Within optB88-vdW, TaN [P6₃/mmc, #194] ((0001)-plane biaxial strain: -1.5%) is found to have a density of states N(E) averaged over approximately EF ± 0.2 eV of 0.231 states/eV per atom, a mean carrier speed at the Fermi energy of 5.116 10⁵ m/s, a strain energy of 11.30 meV atom⁻¹ and a mean in-plane normal stress in the tension-positive convention of -11.97 GPa. Within DFT-PBEsol, paraelectric LiNbO₃ ([11̄00] axis strained uniaxially by +2%) is found to have a lattice constant a of 5.257 angstrom, a unit-cell parameter c of 13.55 angstrom, a density of 4.595 g/cc, an average nearest-neighbor distance of 1.980 angstrom, a minimum first-shell coordination distance d_min of Nb of 1.975 angstrom and a longest Nb–neighbour distance in the first coordination sphere of 1.988 angstrom. Experimentally, unstrained LiNbO3 (R-3c) has a = 5.138, c = 13.499 Å (diffraction). Experimentally, unstrained LiNbO3 (R3c) has a density of 4.63 g/cm³ (single crystal). Within DFT-PBEsol, AuHgPbP₂ [Cm, #8] (-3.6% axial strain along [001] at fixed cross-section) is found to have a density of states N(E) averaged over approximately EF ± 0.2 eV of 0.382 states/eV per atom, a strain energy of 4.167 meV atom⁻¹ and a uniaxial normal stress (compression negative) of -2.037 GPa. Ag3In4Sn [Pm] (+2% uniaxial strain along [001], other dimensions held) was studied in DFT (LDA), where its theoretical electronic band gap equals 0.00 eV. Within PBE+D3(BJ), ZrPtS₄ [P2/c, #13] (at a pressure of 2 GPa) is found to have a direction-averaged hole mass mh (harmonic mean) of 0.607 mₑ. VFeC [P3m1, #156] (at a pressure of 8 GPa) was studied in DFT-PBE, where its density of states N(E) averaged over approximately EF ± 0.2 eV equals 0.982 states/eV per atom, its mean carrier speed at the Fermi energy equals 2.306 10⁵ m/s, its DOS spin polarization near EF equals 1.41 % and its largest local spin magnetic moment μ_spin equals 0.746 μ_B. GeSb [Fm3̄m, #225] was studied in DFT-PBE, where its N(EF) equals 0.530 states/eV per atom and its mean carrier speed at the Fermi energy equals 13.99 10⁵ m/s. Within DFT (LDA), ZnTe [P6₄22, #181] (remark: without LO-TO splitting) is found to have a highest optical phonon frequency at Γ of 208 cm^-1. In the lab, ZnTe (zinc blende, F-43m) shows a highest zone-centre phonon of 177 cm⁻¹ (single crystal, 300 K, off-resonance Raman). BaWO₄ [I4₁/a, #88] (using the SrWO₄ cell parameters) was studied in DFT (r2SCAN), where its average nearest-neighbor distance equals 1.921 angstrom and its average distance from the Ba site to its 8 nearest neighbors equals 2.618 angstrom. B2 CoAl [Pm-3m] was studied in DFT-PBEsol (remark: without LO-TO splitting), where its highest optical phonon frequency at Γ equals 341 cm^-1. SnSeO₄ [C2/c, #15] was studied in DFT-PBEsol, where its average volume per atom equals 15.2 Å³ per atom. Within GFN1-xTB (tight binding), PbSi₅C₄Ge₂ [Pmm2, #25] (remark: without LO-TO splitting) is found to have a highest optical phonon frequency at Γ of 627 cm^-1. WMo₅C₆ [Amm2, #38] was studied in PBE+SOC, where its density of states N(E) averaged over approximately EF ± 0.4 eV equals 0.217 states/eV per atom. SiC [R3m, #160] was studied in hybrid DFT (HSE06), where its theoretical direct gap Eg,dir equals 2.876 eV. In the lab, SiC (cubic, F-43m) shows a smallest direct gap of 6.0 eV (300 K). Within EAM (force field), L10 FePt [P4/mmm, #123] is found to have an elastic stiffness c44 of 87.60 GPa, a ν_VRH of 0.375, a longitudinal acoustic velocity (polycrystalline average) of 4.240 km/s, a S-wave velocity of the polycrystalline material of 1.895 km/s and a Debye temperature (elastic) of 271.8 K. As measured, FePt (L1_0, P4/mmm) has a Debye temperature of 340 K (correlated Debye model). 2H-AlP was studied in TASK, where its theoretical direct gap Eg,dir equals 3.809 eV. Measurements on AlP (cubic, F-43m) find a smallest direct gap of 3.6 eV (4.2 K, at Γ point). Ca₃GeSe₄ [Pm3̄m, #221] was studied in DFT-PBEsol, where its ν_VRH equals 0.242, its longitudinal acoustic velocity (polycrystalline average) equals 4.795 km/s, its S-wave velocity of the polycrystalline material equals 2.796 km/s and its Debye temperature (elastic) equals 317.9 K. NaTi₂O₃ [P3̄m1, #164] ([112̄0] axis strained uniaxially by -2.4%) was studied in MACE-MPA-0 (machine-learned potential), where its strain energy equals 2.517 meV atom⁻¹ and its uniaxial normal stress (compression negative) equals -3.150 GPa. Al₇P₃As₂Sb₂ [R3m, #160] ((0001)-plane biaxial strain: -1.5%) was studied in GFN1-xTB (tight binding), where its strain energy equals 4.425 meV atom⁻¹ and its mean in-plane normal stress in the tension-positive convention equals -2.167 GPa. A sheet of GeBi₂Te₄ (uniaxial Δa/a0 = +2%, with a the shortest lattice vector) was studied in hybrid DFT (HSE06), where its ionization energy equals 5.48 eV. Within DFT-PBE, Ag₃AsS₃ [R3c, #161] (under biaxial strain of -3.6% in the (0001) plane, other dimensions fixed) (remark: doubtful) is found to have a me* of 0.38 mₑ. Within DFT (LDA), Pb₂SnTiO₆ [R3m, #160] ([0001] axis strained uniaxially by -1.6%) is found to have a me* of 0.81 mₑ. Within MACE-MPA-0 (machine-learned potential), YAlO₃ [R32, #155] ((0001)-plane biaxial strain: +2%) is found to have an average volume per atom of 12.0 Å³ per atom. In experiments on unstrained YAlO3 (P63/mmc), the volume is 12.34 Å³/atom (diffraction). In3GaP3Sb [Pmm2] was studied in WC, where its average volume per atom equals 26.3 Å³ per atom.